With r2SCAN, we obtain for double perovskite Sr2GdRuO6 a mean atomic volume of 14 Å3/atom.
With r2SCAN, we obtain for Ti2TaSiB2 (space group Cmcm, No. 63) a mean atomic volume of 12 Å3/atom.
With r2SCAN, we obtain for fluorite-type CoSi2 (spin polarization neglected) a mean atomic volume of 13 Å3/atom. Experimentally, CoSi2 (Fm-3m) has a volume of 12.87 Å³/atom (diffraction).
With HSE06, we obtain for RbTlTi2O5 (space group P2_1/c, No. 14) a mean atomic volume of 16 Å3/atom.
With r2SCAN+rVV10, we obtain for PdSiSe3 (space group Pnnm, No. 58) a mean atomic volume of 24 Å3/atom.
With r2SCAN, we obtain for TaWSi3P (space group Amm2, No. 38) a mean atomic volume of 14 Å3/atom.
With r2SCAN, we obtain for CaZn3Al2 (space group Cmmm, No. 65) a mean atomic volume of 18 Å3/atom.
Calculations on In3Te2Se2 (space group C2/m) with r2SCAN+rVV10 yield a mean atomic volume of 28 Å3/atom.
Calculations on AcCuAs2 (space group I4/mmm) with r2SCAN+rVV10 yield a mean atomic volume of 22 Å3/atom.
With r2SCAN, we obtain for MgCrO4 (space group P6_3mc, No. 186) a mean atomic volume of 12 Å3/atom. When MgCrO4 (Cmcm) is measured, the volume is 11.78 Å³/atom (diffraction).
Calculations on Zn2GaAsS2 (space group Imm2, No. 44) with r2SCAN yield a mean atomic volume of 21 Å3/atom.
With r2SCAN, we obtain for ZnAl2S4 (space group I-4, No. 82) a mean atomic volume of 21 Å3/atom. When ZnAl2S4 (Fd-3m) is measured, the volume is 17.88 Å³/atom (diffraction).